Calculated properties

Within PBEsol, RbCrS$_{2}$O$_{8}$ in P$\bar{3}$ (+2.4% shear deformation between [0001] and [1$\bar{1}$00]) is found to have a magnetization M of 0.25 Bohr magnetons per atom. When unstrained RbCrS2O8 (P-3) is measured, the saturation moment per atom is 0.25 μB (powder, 1.8 K, magnetisation against field). Y6FeO12 in R-3 was studied in LDA, where its magnetization M equals 0.18 Bohr magnetons per atom.